Simulation summary

Calculations on chalcopyrite-type CuPN₂ (under biaxial strain of +0.8% in the (100) plane) with DFT-PBEsol yield an average volume per atom of 9.6 Å^3/atom. Calculations on ordered Ti₀.₇₅Zr₀.₂₅S₀.₇₅Se₁.₂₅ in Cm (under an applied pressure of 2 GPa) with rev-vdW-DF2 yield an average volume per atom of 20.4 Å^3/atom. With SevenNet-0 (machine-learned potential), we obtain for Cu3POSe3 in Cm an average volume per atom of 18.7 Å^3/atom. Calculations on MgPbHg₆Se₈ in Pm with DFT-r2SCAN yield an average volume per atom of 30.3 Å^3/atom. Calculations on Ti₅Ga₂C₃ in R3̄m with DFT-PBEsol yield an average volume per atom of 12.7 Å^3/atom. Calculations on CrS in P63/mmc with DFT (LDA) (remark: not the ground state; doubtful: it relaxed to a cell whose proportions differ from the given one's by over 8%) yield an average volume per atom of 11.9 Å^3/atom. In experiments on it, the volume is 14.81 Å³/atom (diffraction). Calculations on TaWN₂ in P3̄m1 with MACE-MPA-0 (machine-learned potential) yield an average volume per atom of 10.5 Å^3/atom. With DFT-PBEsol, we obtain for La5As4Sb in I4/mmm (+0.75% biaxial strain in the (001) plane) an average volume per atom of 29.9 Å^3/atom. Calculations on RbO₃I in R3m with DFT-r2SCAN yield an average volume per atom of 18.6 Å^3/atom. Experiment gives RbO3I (Pm-3m) a volume of 18.47 Å³/atom (diffraction). Calculations on Hf2Mn3Co in R-3m with PET-OMat-S (machine-learned potential) yield an average volume per atom of 13.9 Å^3/atom. Calculations on TiCoPtAl in Pmma (-0.75% uniaxial strain along [010]) with SevenNet-0 (machine-learned potential) yield an average volume per atom of 14.1 Å^3/atom. Calculations on CdGa4Sb4S in R3m (+1.6% uniaxial strain along [11-20]) with WC yield an average volume per atom of 28.6 Å^3/atom. Calculations on post-perovskite Al₂O₃ (under an applied pressure of 3 GPa) with DFT-PBEsol yield an average volume per atom of 8.1 Å^3/atom. Experiment gives Al2O3 (R-3c) at ambient pressure a volume of 8.50 Å³/atom (diffraction). With DFT-r2SCAN, we obtain for Cr₆FeCoB₄ in Amm2 (under biaxial strain of -1.6% in the (001) plane) an average volume per atom of 8.8 Å^3/atom. Calculations on CaTiN₂ in I4₁/amd with DFT-HSE06 yield an average volume per atom of 11.6 Å^3/atom. As measured, CaTiN2 (Pmmn) has a volume of 13.41 Å³/atom (293 K, diffraction). With DFT (LDA), we obtain for Zn₂SnTe₄ in I4̄2m an average volume per atom of 30.3 Å^3/atom. With r2SCAN+D3(BJ), we obtain for C₆H₄BClF₃PO₂ in C2/c an average volume per atom of 13.3 Å^3/atom. Calculations on FePdPtAu₅ in Pmm2 with HISS (remark: not the ground state) yield an average volume per atom of 16.5 Å^3/atom. Calculations on Cu₂AuGaSe₄ in I4̄2m with PET-OMat-S (machine-learned potential) yield an average volume per atom of 22.9 Å^3/atom. Calculations on Y₂Pt₄ZnGa₃ in P4̄m2 (uniaxial strain ∥ [110]: -3.6%) with SevenNet-0 (machine-learned potential) yield an average volume per atom of 18.5 Å^3/atom. Calculations on BaSiO3 in P212121 (+1.2% biaxial strain in the (001) plane) with DFT-PBEsol yield an average volume per atom of 16.0 Å^3/atom. Calculations on TlAlPAs in I4₁md with PBEsol+D3 yield an average volume per atom of 19.9 Å^3/atom. Calculations on CS₂ in P4₂/mnm (under an applied pressure of 6 GPa) with r2SCAN+rVV10 yield an average volume per atom of 18.9 Å^3/atom. With rVV10, we obtain for AlN in Fm3̄m (uniaxial strain ∥ [001]: +1.5%) an average volume per atom of 8.6 Å^3/atom. Experimentally, unstrained AlN (P63mc) has a volume of 10.43 Å³/atom (diffraction). With OFR2, we obtain for Mg₂PdAl in P4/mmm an average volume per atom of 16.6 Å^3/atom. Calculations on SrNi₂Sb₂ in I4/mmm with BEEF-vdW yield an average volume per atom of 22.1 Å^3/atom. Calculations on V₂Pd₃Pt₃ in Pmmm with DFT-HSE06 yield an average volume per atom of 14.6 Å^3/atom. With SevenNet-0+D3(BJ) (machine-learned potential), we obtain for Cs₂KYBr₆ in I4/mmm an average volume per atom of 40.4 Å^3/atom. With DFT-PBEsol, we obtain for SrNiO₃ in P6₃mc an average volume per atom of 11.9 Å^3/atom. With DFT-r2SCAN, we obtain for Mg₃Pb₄S₇ in R3̄m an average volume per atom of 22.6 Å^3/atom. Calculations on TaRuFeTl in F4̄3m with DFT-HSE06 yield an average volume per atom of 15.3 Å^3/atom. With DFT-HSE06, we obtain for Sr2Ir in C2/m an average volume per atom of 32.2 Å^3/atom.